Computed values

formula	space group	functional	average volume per atom [A^3/atom]	lab value
rocksalt strontium monoselenide	Fm-3m	r2SCAN+rVV10	30.4	volume 30.23 Å³/atom (diffraction)